Simulation summary

[DFT (PBE)] cubic Lu-Ni-Sn compound LuNi4Sn (F-43m), ε_biax = +1% in the (001) plane: calculated band gap = 0.0 eV
[DFT (r2SCAN)] paraelectric lithium tantalate: calculated band gap = 3.8 eV; vs experimental value: LiTaO3 (R3c): band gap = 4.8 eV (powder, UV-vis diffuse reflectance)
[rev-vdW-DF2] W2SSe3 (P3m1): calculated band gap = 0.9 eV
[GW (G0W0 from PBEsol)] rhombohedral Li2GeWO6 (R-3), ε_biax = +3.6% in the (10-10) plane: calculated band gap = 3.6 eV
[DFT (PBEsol)] monoclinic ScAlSi2O7 (C2): calculated band gap = 4.7 eV
[HSE06@PBE] monoclinic SnGe2Si3N8 (Pm): calculated band gap = 3.8 eV
[DFT-LDA] trigonal WMoS2Te2 (P3m1), shear strain of +6.75% between the [1-100] and [0001] directions: calculated band gap = 0.0 eV
[DFT (PBEsol)] MnSnSe3 (R3), -2% uniaxial strain along [0001]: calculated band gap = 0.0 eV
[GFN1-xTB (tight binding)] trigonal ordered WS1.5Se0.5 (P3m1): calculated band gap = 1.6 eV
[HSE03] trigonal ordered CdS0.5Te0.5 (P3m1), ordered P3m1 structure with 12% unlike-atom pairs: calculated band gap = 0.6 eV
[DFT (PBEsol)] rhombohedral ordered Ba0.5Sr0.5O (R-3m): calculated band gap = 2.5 eV
[DFT (PBE)] LaAlS3 (R3m), at 4.5 GPa: calculated band gap = 0.0 eV
[DFT (PBEsol)] KTaO3 (Pm-3m): calculated band gap = 2.1 eV; vs experimental value: band gap = 3.5 eV (powder, diffuse reflectance)
[PBE+D3(BJ)] monoclinic GaTaSe4 (gallium tantalum selenide) (P2/m), under uniaxial strain of +3% in the [001] direction: calculated band gap = 0.0 eV
[DFT (PBE)] monoclinic vanadium diphosphide (C2/m): calculated band gap = 0.0 eV
[GW (G0W0 from PBE)] trigonal Cu2GaAlO4 (copper gallium aluminum oxide) (P-3m1): calculated band gap = 2.3 eV; vs experimental value: CuAl0.5Ga0.5O2 (alloy, R-3m): band gap = 2.84 eV (optical absorption)
[LAK] hexagonal calcium nitride hydride (P-6m2), pressure: 6 GPa: calculated band gap = 1.4 eV
[DFT (r2SCAN)] orthorhombic W5MoN6 (tungsten molybdenum nitride) (Imm2), (001) biaxial strain, ε_∥ = +4.5%, ε_⊥ = 0: calculated band gap = 0.0 eV
[DFT (PBE)] hexagonal Pb3BPO3 (P6_3/mmc): calculated band gap = 0.0 eV
[DFT (r2SCAN)] orthorhombic Mg-Bi compound MgBi2 (Cmcm): calculated band gap = 0.0 eV
[TPSS] tetragonal Hf4Sn2SiGeO16 (P-4m2), under uniaxial strain of +0.8% in the [110] direction: calculated band gap = 3.4 eV
[HSE06@PBE] monoclinic GaAlO3 (gallium aluminum oxide) (Cm), ε_biax = +0.75% in the (001) plane: calculated band gap = 5.0 eV; vs experimental value: GaAlO3 (alloy, R-3c): band gap = 6.45 eV (film, XPS energy-loss onset)
[hybrid DFT (HSE06)] monoclinic thorium titanate (C2/c), under uniaxial strain of -1% in the [010] direction: calculated band gap = 4.9 eV
[hybrid DFT (HSE06)] tetragonal BaSr2Zr3O9 (barium strontium zirconium oxide) (P4/mmm): calculated band gap = 4.8 eV
[B3LYP] tetragonal AgCd2CCl (P4/mmm), shear strain of +2.25% between the [100] and [001] directions: calculated band gap = 1.9 eV
[GW (G0W0 from PBE)] LiBO2 (I-42d), -0.5% uniaxial strain along [001]: calculated band gap = 9.9 eV; vs experimental value: unstrained LiBO2 (P21/c): optical gap = 7.56 eV (vacuum-UV transmission cutoff)
[DFT (PBE)] Fe4GaAlB4 (Cmmm), spins ferromagnetic: calculated band gap = 0.0 eV
[HSEsol] cubic ordered CdSe0.25S0.75 (P-43m): calculated band gap = 1.8 eV
[rev-vdW-DF2] rhombohedral TlSbPF (R3m): calculated band gap = 0.0 eV
[DFT (PBEsol)] hexagonal TiCoGe (titanium cobalt germanide) (P-62m), ε_biax = +1.5% in the (0001) plane: calculated band gap = 0.0 eV
[HSE06@PBE] orthorhombic silica (Pna2_1): calculated band gap = 7.5 eV; vs experimental value: SiO2 (quartz, P3121): band gap = 9.0 eV (approximate)
[hybrid DFT (HSE06)] zirconium disulfide, 2D sheet, uniaxial ε = +4% along the shortest lattice translation: calculated band gap = 2.1 eV